Computed values

With PET-MAD-S 1.6 (machine-learned potential), we obtain for AgInAl5 in P4/mmm a C44 of 11.21 GPa, a Voigt-Reuss-Hill Poisson ratio ν_VRH of 0.392, a longitudinal sound velocity v_l (polycrystalline) of 4.534 km/s, a transverse acoustic velocity v_T in polycrystalline form of 1.911 km/s and a Debye characteristic temperature from elastic data of 241.3 K.

With PET-OMat-S (machine-learned potential), we obtain for palladium monotelluride in Fm-3m (+1.5% (001) biaxial strain) a ΔE vs. the undeformed cell of 6.047 meV/atom and an average in-plane stress (tensile positive) of 2.703 GPa.

Calculations on PtCr in P4/mmm (-1% strain applied along the [001] axis) with mBEEF yield an average DOS within approximately ±0.4 eV of the Fermi level of 0.995 states/eV per atom, a maximum local spin moment of 2.846 Bohr magnetons, a ΔE vs. the undeformed cell of 1.456 meV/atom and a uniaxial tensile stress (negative in compression) of -3.063 GPa. Measurements on unstrained PtCr (CuAuI type, P4/mmm) find an ordered moment of 2.24 μB (for Cr, 300 K, atomically ordered).

Calculations on Mo2Ru in P-3m1 with vdW-DF yield an average DOS within approximately ±0.2 eV of the Fermi level of 1.240 states/eV per atom.

With MACE-MPA-0 (machine-learned potential), we obtain for PtCo5MoTa in P4/mmm (remark: without LO-TO splitting) a highest Γ-point phonon frequency of 248 cm^-1.

With DFT (r2SCAN), we obtain for Ca2CrSbO6 in C2/m (spins parallel) a magnetic moment of 0.30 Bohr magnetons per atom. Experiment gives Ca2CrSbO6 (P21/c) a saturation moment per atom of 0.236 μB (powder, 5 K, magnetometry).

Calculations on H3S2 in P1 with rev-vdW-DF2 yield a G_VRH of 3.40 GPa, an aggregate Young's modulus Y (VRH) of 8.88 GPa and a Voigt-Reuss-Hill Poisson ratio ν_VRH of 0.307.

With DFT (r2SCAN), we obtain for SnAlCuSe4 in Imma (lattice parameters set to CuIrSnSe4 values) a calculated energy gap of 0.30 eV. As measured, unstrained SnAlCuSe4 (tetragonal) has a band gap of 1.9 eV.